First-principles data

formula	symmetry	system	method	remark	result	observed
InRu2Y3	P4/mmm	Zn_In defect, 1 out of 4	DFT (r2SCAN)	-	substitution energy 0.6 eV	-
sodium bismuthide (Na3Bi)	P-3c1	-	HSE12s+SOC	doubtful: the gap is so narrow that the bands may be crossed or inverted	computed minimum direct band gap 0.205 eV	Na3Bi (6-layer polytype, P63/mmc): band gap 0.07 eV (film, 4 layers, 4.5 K, scanning tunnelling spectroscopy)
AgAuBaGe2	I-4m2	neutral V_Ge defect, supercell of 25 atoms	DFT (r2SCAN)	-	density of states N(E) averaged over approximately E_F ± 0.4 eV 0.358 states/eV per atom	-
Al10CuNiMo4	Pmmm	neutral V_Mo defect (site 2 of 3), supercell of 32 atoms	DFT (LDA)	-	density of states N(E) averaged over approximately E_F ± 0.4 eV 0.416 states/eV per atom	-
MoWNb2Se8	P3m1	neutral V_Se defect (site 7 of 8), supercell of 36 atoms	rVV10	-	density of states N(E) averaged over approximately E_F ± 0.4 eV 0.398 states/eV per atom	-
AlZn2AgS4	I-42m	Cd_Zn defect, 1 out of 8	HSE12s	-	computed largest energy gap near the Fermi level 3.151 eV; computed energy gap between occupied and unoccupied states 3.151 eV	-
BaCu2O3	Cmmm	neutral Cu interstitial, 36-atom cell, from the pure elements	r2SCAN+D4	-	E_form 0.9 eV	-
orthorhombic tungsten phosphide	-	Ag_W defect, 1 out of 16	r2SCAN+SOC	-	density of states N(E) averaged over approximately E_F ± 0.4 eV 0.440 states/eV per atom	-
FeMg2BaH8	P-3m1	-	DFT-PBEsol	-	cell volume per atom 10 Å³ per atom	-
AlLiP2S6	C2/c	freestanding sheet, 2 ML	HSE06+D3	-	computed band gap 3.9 eV	-
(10-10) Al3IrNb2 surface	P6_3/mmc	4.5 Å thick film	MS0	-	work function Φ 3.8 eV	-
Al2Ni3Co2	C2/m	-	DFT (r2SCAN)	-	computed band gap 0.0 eV	-
BaMg4Ge2Si	P4/mmm	neutral Ge interstitial, 32-atom cell	DFT-PBEsol	-	density of states N(E) averaged over approximately E_F ± 0.4 eV 0.248 states/eV per atom	-
(001) NbTi2Ge6 surface	C222	6.7 Å thick film	DFT (r2SCAN)	-	mean distance to the closest neighbouring atom 2.663 Å; slab thickness between the outermost nuclei 4.738 Å; closest atom–atom distance 2.594 Å	-
(110) ordered Ta0.5Nb0.5Mo surface	P4/mmm	9.0 Å thick film	r2SCAN+SOC	-	density of states N(E) averaged over approximately E_F ± 0.2 eV 0.856 states/eV per atom	-
Ga2Ba3Ge2	Immm	-	DFT-PBEsol	-	density of states N(E) averaged over approximately E_F ± 0.4 eV 0.480 states/eV per atom	-
(001) TiK2Br4I2 surface	C2/m	6.2 Å thick film	MS0	-	computed band gap 1.8 eV	-
IrCoAl2	-	(110) film, about 10 Å thick, with Cu for the outermost Al	DFT (r2SCAN)	-	density of states N(E) averaged over approximately E_F ± 0.2 eV 0.369 states/eV per atom; spin polarization near E_F -0.68 %; maximum local spin moment 1.586 μ_B	-
Ru3Co4Ge2Si2	P3m1	Mn substituting for Ru (7-fold site), 1 in 9	PET-OMat-S (machine-learned potential)	-	substitution energy -0.1 eV	-
Rb2KRhF6	Fm-3m	(110) surface, 9.4 Å film	HISS	-	computed band gap 5.5 eV	-
Ga2AlBAs4	Cm	(010) surface, 3.8 Å film	hybrid DFT (HSE06)	-	computed band gap 2.2 eV	-
Mn3Y3S8	R-3m	neutral S_Mn defect (6-fold site), relative to the pure elements, supercell of 28 atoms	DFT (r2SCAN)	not the ground state; doubtful: it includes the strain energy of another functional's geometry	E_form 4.6 eV	-
Al4Co2RhIr	P4/mmm	-	DFT-PBEsol	-	ΔE_f -0.8 eV per atom	-
(100) CoLuH3 surface	Cmcm	5.3 Å thick film	r2SCAN+rVV10	doubtful	spin polarization near E_F -7.23 %	-
Ag5Al	P-62m	(10-10) surface, 4.3 Å film	EAM (force field)	-	surface energy σ 1.1 J m-2	-
Nb2ScO6	P2_1/c	-	MS-B86bl	doubtful: it includes the strain energy of another functional's geometry	ΔE_f -2.8 eV per atom	-
(110) IrLi4O4 surface	I4/m	10.1 Å thick film	hybrid DFT (HSE06)	not the ground state; doubtful: two programs disagree under PBEsol	surface energy σ 0.7 J m-2	-
PtRhLa4Te2	P2/m	neutral V_La defect (next to 2 Pt, 1 Rh and 3 Te), supercell of 32 atoms	HISS	-	density of states N(E) averaged over approximately E_F ± 0.4 eV 0.502 states/eV per atom	-
(001) Fe4ScP2 surface	P4_2/mnm	5.3 Å thick film	DFT-PBEsol	-	net magnetic moment μ 1.0 Bohr magnetons per atom	-
V2Zr3C5	C2/m	Ge_C defect (next to 3 V and 3 Zr), 1 out of 15	DFT (r2SCAN)	-	lattice parameter a 10.83 Å; b-axis lattice constant 3.265 Å; c-axis length 7.736 Å; ΔV/V (per-atom volumes) 4.613 %	-
(100) Ni2PtTi2 surface	P4/mbm	10.1 Å thick film	HISS	-	computed band gap 0.0 eV	-
Ni2Pd3Fe3Mn2	P4mm	-	DFT-PBEsol	not the ground state	net magnetic moment μ 1.8 Bohr magnetons per atom	-